First-principles data

orthorhombic Cd2Ni3Pt3 (space group Pmmm), spin-restricted by DFT (r2SCAN) -> volume 14 Å³/atom
hexagonal SnV (space group P6/mmm), -2% equibiaxial strain in (10-10) by DFT-PBEsol -> volume 19 Å³/atom
orthorhombic GeNi2Pt3Si4 (space group Amm2) by DFT (r2SCAN) -> volume 15 Å³/atom
monoclinic Fe2O7P2 (space group C2/m), uniaxial [010] strain of -0.5% by hybrid DFT (HSE06) -> volume 11 Å³/atom; vs expt.: unstrained Fe2O7P2 (P21/c): volume = 11.11 Å³/atom (298 K, diffraction)
famatinite-type Cu3SbSe4, -2.25% equibiaxial strain in (110) by DFT (r2SCAN) -> volume 22 Å³/atom; vs expt.: unstrained Cu3SbSe4 (I-42m): volume = 22.59 Å³/atom (diffraction)
tetragonal CaH2 (space group P42/mnm) by DFT (LDA) -> volume 15 Å³/atom; vs expt.: CaH2 (Pnma): volume = 12.25 Å³/atom (150 K, diffraction)
SbB4N5 (space group I-4) by GFN1-xTB (tight binding) -> volume 7 Å³/atom
C4H5N3O2 (space group P1), at 6 GPa by PET-MAD-S 1.6+D3(BJ) (machine-learned potential) -> volume 8 Å³/atom; vs expt.: C4H5N3O2 (P1) at ambient pressure: volume = 9.69 Å³/atom (105 K, diffraction)
monoclinic ordered Ta0.5Nb0.5C (space group C2/m) by PET-OMAD-S (machine-learned potential) -> volume 13 Å³/atom
orthorhombic Ge3Mn2PtSc3 (space group Amm2), ferromagnetically ordered by DFT-PBEsol -> volume 16 Å³/atom
tetragonal Cl5Hf2O (space group I4/mmm), +1% equibiaxial strain in (001) by DFT-PBEsol -> volume 27 Å³/atom
orthorhombic ClF3PdTl2 (space group Amm2) by DFT (r2SCAN) -> volume 22 Å³/atom
ZnWN2 (space group P63/mmc) by DFT-PBEsol -> volume 10 Å³/atom
LaSiO (space group R-3m) by DFT-PBEsol -> volume 20 Å³/atom
tetragonal AgAl2S4 (space group P-42m), +1% equibiaxial strain in (001) by hybrid DFT (HSE06) -> volume 22 Å³/atom
Ga5Al3P8 (space group Amm2) by DFT (r2SCAN) -> volume 20 Å³/atom